- Fe4SeTe3 [P4mm]: LAK net magnetic moment 1.30 μB per atom
- MgSnO3 [R3c], -3% uniaxial strain along [0001], other dimensions held: PBE0@PBE theoretical band gap 4.93 eV [experiment: MgSnO3 (phase not stated): optical gap 3.38 eV (film, direct allowed, spray-deposited from 1:1 Mg:Sn solution, annealed at 500 C, Tauc plot)]
- NiCo$_2$RuSi$_8$ [R3m], uniaxial strain ∥ [11$\bar{2}$0]: -3%: SevenNet-0 (machine-learned potential) energy relative to the unstrained cell 0.987 meV/atom, uniaxial stress, positive in tension -0.677 GPa
- V$_3$MnLi$_2$O$_8$ [R3m], uniaxial strain ∥ [0001]: -1%: revTPSS net magnetic moment 0.57 μB per atom
- anatase-type zirconium(IV) oxide: rigid-ion Morse (force field) energy relative to the Pca21 structure 48.40 meV/atom
- In$_4$PAs$_3$ [R3m], under biaxial strain of +4.5% in the (0001) plane: PET-OMat-S (machine-learned potential) energy relative to the unstrained cell 35.92 meV/atom, mean in-plane stress, positive in tension 4.089 GPa
- 2H-gallium(III) antimonide, uniaxial strain ∥ [0001]: -1.5%: vdW-DF-cx energy relative to the unstrained cell 2.080 meV/atom, uniaxial stress, positive in tension -1.516 GPa
- AlIn$_3$Sc$_3$N$_7$ [Cm], under biaxial strain of +3% in the (001) plane, other dimensions fixed: mBJ theoretical smallest direct gap 2.192 eV
- Hf$_2$LaNaO$_6$ [P4/mmm], in the unit cell of NaLaTi$_2$O$_6$: PBE+U mean electron effective mass 0.55 electron masses
- Sr$_2$RhO$_4$ (distrontium rhodate) [I4/mmm], under 6 GPa: r²SCAN+rVV10 net magnetic moment 0.16 μB per atom
- In3GaTe4 [I422], +1.5% biaxial strain in the (001) plane: vdW-DF volume 37.5 Å³ per atom
- Zn$_3$CdSeTe$_3$ [P3m1], under 3 GPa: HSE03 theoretical smallest direct gap 1.000 eV
- rock-salt columbium carbide [Fm$\bar{3}$m], under biaxial strain of +2.25% in the (001) plane: PET-OMat-S (machine-learned potential) (remark: without LO-TO splitting) highest zone-center phonon frequency 510 cm⁻¹ [experiment: unstrained NbC (Fm-3m): zone-centre TO phonon 567 cm⁻¹ (zone-centre optical mode, TO and LO not distinguished)]
- SnGeSi$_2$O$_8$ [Pmmm]: PBE+D3 theoretical band gap 1.90 eV
- WNb [Cmmm]: GGA-PBE transverse speed of sound in a polycrystal 2.399 km/s, elastic Debye temperature 312.6 K
- NbTiGe$_2$Si$_2$ [C2]: GGA-PBE shortest distance from Ge to its first shell of neighbours 2.597 Å, longest distance from Ge to its first shell of neighbours 3.356 Å
- AuSbBr4 [P2/m], at 1 GPa: GLLB-SC theoretical smallest direct gap 1.538 eV
- NbTaP$_2$ [Pmm2]: GGA-PBEsol density of states within about 0.2 eV of the Fermi level 0.197 states/eV per atom
- VMo4 [Fmmm], -4.5% uniaxial strain along [100], other dimensions held: vdW-DF-cx density of states within about 0.2 eV of the Fermi level 0.575 states/eV per atom
- TiO$_2$ (titanium(IV) oxide) [P3$_2$21]: GGA-PBEsol volume 19.7 Å³ per atom [experiment: TiO2 (P42/mnm): volume 10.38 Å³/atom (diffraction)]
- KCs$_2$AsI$_6$ [Fm$\bar{3}$m]: r²SCAN volume 47.5 Å³ per atom
- antiperovskite ZnCo$_3$N, FM spin arrangement: RPBE net magnetic moment 0.61 μB per atom
- NiFe$_2$Co$_2$ [I4mm]: PET-OMat-S (machine-learned potential) lowest optical phonon at the zone centre (negative if imaginary) 108.1 cm⁻¹
- VWO$_4$ [P2$_1$/c], under biaxial strain of +1.6% in the (010) plane: PET-OMat-S (machine-learned potential) energy relative to the unstrained cell 4.808 meV/atom, mean in-plane stress, positive in tension 4.202 GPa
- In$_4$As$_3$N [P$\bar{4}$3m]: LAK (remark: doubtful) density of states within about 0.2 eV of the Fermi level 0.031 states/eV per atom
- ReNbS$_4$, nanosheet, +4.8% in-plane biaxial strain: GGA-PBEsol lowest optical phonon at the zone centre (negative if imaginary) 131.6 cm⁻¹
- SnAg$_3$ [P$\bar{6}$m2], under 5 GPa: DFT-LDA change in volume -4.182 %
- TiTa$_2$C$_3$ [P$\bar{3}$m1]: PET-MAD-S 1.6 (machine-learned potential) volume 10.8 Å³ per atom
- Ge$_2$Y$_2$Te$_5$ [P$\bar{3}$m1], under biaxial strain of +3% in the (0001) plane, other dimensions fixed: GLLB-SC theoretical band gap 1.32 eV
- MoNbS$_4$, nanosheet, uniaxial ΔL/L$_0$ = +1.5% along the in-plane direction orthogonal to a shortest lattice vector: GFN1-xTB (tight binding) theoretical band gap 0.00 eV
- WSrO$_2$Se [P4/mmm]: PET-OMat-S (machine-learned potential) shear modulus (Hill average) 39.61 GPa, Young's modulus (Hill average) 105.4 GPa, elastic constant C11 249.1 GPa, elastic constant C12 111.4 GPa, elastic constant C13 37.79 GPa, elastic constant C33 133.3 GPa
- Ti$_3$WSi$_4$ [Pmm2], under 2 GPa: r²SCAN lattice constant a 2.984 Å, lattice constant b 8.114 Å, lattice constant c 4.812 Å, density 6.267 g/cm³, mean distance to the nearest neighbour 2.609 Å, shortest distance from W to its first shell of neighbours 2.587 Å